Calculated properties

Compound & Symmetry & System & Functional & Remark & Result & expt. \\
\hline
ordered Cd$_{0.2}$Mg$_{0.8}$S & No. 156 & - & PET-OMat-S (machine-learned potential) & - & G$_{Hill}$ 18.94 GPa; Hill-averaged Young's modulus 50.88 GPa; C$_{11}$ 80.69 GPa; C$_{12}$ 45.33 GPa; C$_{13}$ 37.93 GPa; C$_{33}$ 83.19 GPa & - \\
ordered Cd$_{0.875}$Hg$_{0.125}$Se$_{0.75}$Te$_{0.25}$ & No. 38 & - & PET-OMAD-S (machine-learned potential) & - & G$_{Hill}$ 14.17 GPa; Hill-averaged Young's modulus 38.70 GPa & - \\
Cu$_{8}$Mg$_{3}$Pd & No. 115 & - & MACE-MPA-0 (machine-learned potential) & - & G$_{Hill}$ 44.30 GPa; Hill-averaged Young's modulus 115.1 GPa; C$_{11}$ 159.5 GPa; C$_{12}$ 57.75 GPa; C$_{13}$ 71.62 GPa; C$_{33}$ 140.9 GPa & - \\
ordered Ta$_{0.5}$Nb$_{0.5}$C & No. 187 & - & PET-MAD-S 1.6 (machine-learned potential) & - & G$_{Hill}$ 109.6 GPa; Hill-averaged Young's modulus 286.2 GPa & - \\
rutile HfO2 & P42/mnm & - & PET-OMat-S (machine-learned potential) & - & G$_{Hill}$ 98.18 GPa; Hill-averaged Young's modulus 255.0 GPa; C$_{11}$ 257.9 GPa; C$_{12}$ 191.5 GPa; C$_{13}$ 141.6 GPa; C$_{33}$ 464.8 GPa & HfO2 (P21/c): shear modulus = 109.2 GPa (powder, sonic resonance at room temperature); HfO2 (monoclinic, P21/c): Young's modulus = 240 GPa (298 K) \\
Cs$_{2}$F$_{6}$FeLi & No. 164 & - & SevenNet-0 (machine-learned potential) & - & G$_{Hill}$ 7.00 GPa; Hill-averaged Young's modulus 18.95 GPa; C$_{11}$ 36.04 GPa; C$_{12}$ 16.14 GPa; C$_{13}$ 7.73 GPa; C$_{33}$ 61.19 GPa & - \\
CuIMgP & No. 123 & - & PET-OMat-S (machine-learned potential) & doubtful: the cell is unstable against strain in DFT & G$_{Hill}$ 14.25 GPa; Hill-averaged Young's modulus 39.69 GPa; C$_{11}$ 85.89 GPa; C$_{12}$ 84.05 GPa; C$_{13}$ 29.04 GPa; C$_{33}$ 105.8 GPa & - \\
Li2MnV3O8 & R3m & - & MACE-MPA-0 (machine-learned potential) & - & G$_{Hill}$ 34.17 GPa; Hill-averaged Young's modulus 94.07 GPa; C$_{11}$ 223.7 GPa; C$_{12}$ 110.1 GPa; C$_{13}$ 81.83 GPa; C$_{33}$ 169.3 GPa & - \\
CdMg3Sn2O8 & Imm2 & - & MACE-MPA-0 (machine-learned potential) & - & G$_{Hill}$ 55.39 GPa; Hill-averaged Young's modulus 145.2 GPa & - \\
CoFeNi$_{6}$ & No. 123 & - & PET-OMat-S (machine-learned potential) & - & G$_{Hill}$ 93.33 GPa; Hill-averaged Young's modulus 237.6 GPa; C$_{11}$ 249.7 GPa; C$_{12}$ 136.8 GPa; C$_{13}$ 136.3 GPa; C$_{33}$ 249.6 GPa & - \\
cuprous chloride & No. 186 & with the lattice vectors of CuBr & PBE+D4 & - & G$_{Hill}$ 11.74 GPa; Hill-averaged Young's modulus 29.48 GPa; C$_{11}$ 36.59 GPa; C$_{12}$ 14.40 GPa; C$_{13}$ 8.69 GPa & unstrained CuCl (F-43m): Young's modulus = 24.8 GPa; unstrained CuCl (zincblende, F-43m): shear modulus = 8.78 GPa (Hill average from single-crystal stiffnesses, ultrasonic pulse) \\
CoIrSi$_{4}$ & No. 166 & - & PET-OMat-S (machine-learned potential) & - & G$_{Hill}$ 46.31 GPa; Hill-averaged Young's modulus 127.2 GPa; C$_{11}$ 223.8 GPa; C$_{12}$ 110.5 GPa; C$_{13}$ 158.7 GPa; C$_{33}$ 214.5 GPa & - \\
AgAlCoTi & No. 99 & - & EAM (force field) & doubtful: it relaxed to a cell whose proportions differ from the given one's by over 8% & G$_{Hill}$ 37.24 GPa; Hill-averaged Young's modulus 100.2 GPa; C$_{11}$ 181.8 GPa; C$_{12}$ 62.21 GPa; C$_{13}$ 92.29 GPa; C$_{33}$ 122.7 GPa & - \\
C$_{2}$InNb & No. 186 & - & PET-OMAD-S (machine-learned potential) & - & G$_{Hill}$ 40.74 GPa; Hill-averaged Young's modulus 111.6 GPa; C$_{11}$ 221.7 GPa; C$_{12}$ 139.6 GPa; C$_{13}$ 106.2 GPa; C$_{33}$ 169.4 GPa & - \\
Rb & Im-3m & - & PET-OMat-S (machine-learned potential) & - & G$_{Hill}$ 0.55 GPa; Hill-averaged Young's modulus 1.58 GPa; C$_{11}$ 4.23 GPa; C$_{12}$ 3.82 GPa; C$_{44}$ 1.05 GPa; Hill-averaged Poisson ratio 0.433 & shear modulus = 0.912 GPa (bcc (A2)), Young's modulus = 2.35 GPa (bcc, 300 K, annealed), C11 = 2.96 GPa (bcc), C12 = 2.44 GPa (bcc), C44 = 1.71 GPa (cubic, single crystal, 170 K), Poisson's ratio = 0.3 (bcc) \\
CCr$_{3}$N$_{2}$ & No. 71 & - & PET-OMat-S (machine-learned potential) & - & G$_{Hill}$ 102.7 GPa; Hill-averaged Young's modulus 257.7 GPa & - \\